Computed values

PBEsol+DMFT predicts that intermetallic MnCo3 in P63/mmc has a largest screened d-shell local moment in the paramagnetic phase of 2.715 μ_B and a maximum short-time (τ = 0) d-shell moment of 3.167 μ_B.

MS2 predicts that rhombohedral BiAlO3 in R3c has an electron band mass of 0.36 m0.

PBEsol gives the strontium silver arsenide SrAg6As2 in P4/mmm a cell volume per atom of 19.3 A^3/atom.

r2SCAN gives spinel Ni2GeO4 a cell volume per atom of 9.9 A^3/atom.

HSE06 gives La2AsPO8 in I-4 (+1% uniaxial strain along [100]) a calculated E_g^dir of 6.537 eV, an energy difference ΔE with respect to the unstrained lattice of 0.435 meV per atom and a tension-positive uniaxial stress of 1.108 GPa.

HISS gives C14H12N2S4 in P-1 (at 2 GPa) a calculated bandgap energy of 1.98 eV.

WC gives GaAlPSb in Pmc21 a cell volume per atom of 24.4 A^3/atom.

r2SCAN predicts that intermetallic Ni5In in Cmmm (spins ferromagnetic) has a magnetic moment per atom of 0.40 μB per atom.

r²SCAN+D3(BJ) gives WMoAs2Br2 in P3m1 (+1% biaxial strain in the (0001) plane) a lattice parameter along the a axis of 3.312 Å, a c-axis length of 13.12 Å, a crystal density of 7.855 g/cm3, a mean nearest-neighbor separation of 2.570 Å, a smallest first-neighbour distance of molybdenum of 2.560 Å and a first-shell Mo bond distance (max.) of 2.590 Å.

vdW-DF-cx predicts that intermetallic ScMn2 in Fd-3m (on the lattice of ScOs2) has a D(E) averaged from about 0.2 eV below to about 0.2 eV above E_F of 1.612 states/eV per atom, a spin polarization near E_F of 39.62 % and a highest spin moment of any atom of 0.646 μ_B.

GW (G₀W₀@HSE06) gives InAl4PSb4 in I-4 a calculated bandgap energy of 1.84 eV.

PBEsol gives the manganese iron lead silicide Mn4Fe2PbSi in P-4m2 (remark: doubtful) a magnetic moment per atom of 0.51 μB per atom.

PBEsol gives intermetallic NiAuSn8 in C222 (-1% biaxial strain in the (001) plane) (remark: doubtful) an energy difference ΔE with respect to the unstrained lattice of 2.178 meV per atom.

PET-OMAD-S (machine-learned potential) gives intermetallic BaZnHgGa2 in Imm2 (remark: without LO-TO splitting) a highest phonon wavenumber at q = 0 (without LO–TO splitting) of 174 1/cm.

r2SCAN predicts that CuPt-ordered Ga2PAs in R3m (at 1 GPa) has a calculated bandgap energy of 1.51 eV. Measurements on Ga2PAs (alloy, F-43m) at ambient pressure find a band gap of 2.0 eV (300 K).

PET-OMAD-S (machine-learned potential) predicts that pyrite-type PdS2 in Pa-3 (at 4 GPa) has a cell volume per atom of 16.2 A^3/atom. In the lab, PdS2 (Pbca) at ambient pressure shows a volume of 18.99 Å³/atom (diffraction).